DFT results

Task: estimate the DFT (LDA) result for a two-dimensional crystal of SnPbO2 (space group P4/nmm, no. 129) (4 layers).
Answer: calculated band gap Eg 0.86 eV

As measured, bulk Ta2O5 (phase not stated) has a band gap of 4.0 eV.
Q: What does HSE06@PBE give for the (010) surface of Ta2O5 (space group Pmmn) (6.6 Å film)?
A: The calculated band gap Eg is 3.78 eV.

In experiments on bulk BaNi2As2 (C2/m), the band gap is 0 eV (a metal, no gap).
Q: What does DFT-PBEsol give for the (001) surface of BaNi2As2 (space group C2/m) (7.8 Å film)?
A: The calculated band gap Eg is 0.00 eV.

Q: What does HSE06@PBE give for the (010) surface of BeZnSTe (space group Cm) (9.7 Å film)?
A: The calculated band gap Eg is 2.85 eV.

Task: estimate the revPBE result for a (111)-oriented Ti3Sn surface (space group Pm-3m, no. 221) (7.2 Å film).
Answer: calculated band gap Eg 0.00 eV

Task: estimate the LDA (VWN) result for a (001)-oriented tetragonal MoSi2 surface (11.8 Å film).
Answer: calculated band gap Eg 0.00 eV

Q: What does DFT-PBE give for the (010) surface of Cd2ZnS2Se (space group Imm2) (4.1 Å film)?
A: The calculated band gap Eg is 1.85 eV.

When bulk HfSiO4 (amorphous) is measured, the band gap is 6.0 eV.
Q: What does BLYP give for a (010)-oriented HfSiO4 surface (space group Cmmm, no. 65) (12.9 Å film)?
A: The calculated band gap Eg is 1.63 eV.

Q: What does DFT-HSE06 give for ScInO3 (space group R3c)?
A: The calculated band gap Eg is 4.45 eV.

In the lab, GaP (P63mc) shows a band gap of 2.19 eV (nanostructure, film, 10 K, photoluminescence excitation).
Q: What does DFT-PBE give for wurtzite GaP?
A: The calculated band gap Eg is 1.29 eV.

Q: What does DFT-r2SCAN give for a (10-10)-oriented MnNbC2 surface (space group P63/mmc, no. 194) (9.8 Å film) (remark: doubtful)?
A: The calculated band gap Eg is 0.00 eV.

When SnSSe (alloy, P-3m1) is measured, the band gap is 1.59 eV (nanostructure, diffuse reflectance).
Task: estimate the HSE06@PBE result for SnSSe (space group Cm, no. 8).
Answer: calculated band gap Eg 1.44 eV

Task: estimate the HSE06@PBE result for a (100)-oriented GaAl2N2As surface (space group P21, no. 4) (15.5 Å film).
Answer: calculated band gap Eg 2.46 eV

In experiments on bulk YBi (Fm-3m), the band gap is 0 eV (metallic, no gap).
Q: What does LDA (VWN) give for a (001)-oriented rock-salt YBi surface (19.0 Å film)?
A: The calculated band gap Eg is 0.00 eV.

As measured, SiP2 (phase not stated) has a band gap of 2.0 eV.
Task: estimate the DFT-PBEsol result for pyrite-type SiP2.
Answer: calculated band gap Eg 0.00 eV

When InGaP2 (phase not stated) is measured, the band gap is 1.8 eV.
Task: estimate the GW (G₀W₀@PBE) result for CuAu-ordered InGaP2 (space group P-4m2).
Answer: calculated band gap Eg 1.61 eV

Q: What does DFT-HSE06 give for In2AlGaO6 (space group R3, no. 146)?
A: The calculated band gap Eg is 3.49 eV.

Q: What does WC give for the (11-20) surface of BiSb (space group R3m) (8.9 Å film) (remark: doubtful: the gap is so narrow that the bands may be crossed or inverted)?
A: The calculated band gap Eg is 0.12 eV.

Task: estimate the PBE0@PBE result for ordered BeTe0.5Se0.5 (space group P-4m2, no. 115).
Answer: calculated band gap Eg 3.20 eV

In the lab, bulk ZrTiO4 (alloy, Pbcn) shows a band gap of 3.65 eV (diffuse reflectance at room temperature).
Q: What does GLLB-SC give for the (010) surface of ZrTiO4 (space group P2/c) (11.0 Å film)?
A: The calculated band gap Eg is 5.23 eV.

Task: estimate the HSE06@PBE result for HgP4 (space group P21/c, no. 14).
Answer: calculated band gap Eg 1.20 eV

In the lab, bulk Bi2Se3 (tetradymite type, R-3m) shows a band gap of 0.28 eV.
Q: What does PBEsol+D3 give for a (100)-oriented Bi2Se3 surface (space group Pnma, no. 62) (17.5 Å film)?
A: The calculated band gap Eg is 0.94 eV.

Measurements on LaAlO3 (R-3c) find a band gap of 5.6 eV (single crystal, optical measurement).
Q: What does DFT-PBE give for LaAlO3 (space group I4/mcm, no. 140)?
A: The calculated band gap Eg is 3.57 eV.

Task: estimate the HSE06@PBE result for a (001)-oriented ZrGeO4 surface (space group I41/a, no. 88) (5.3 Å film).
Answer: calculated band gap Eg 5.47 eV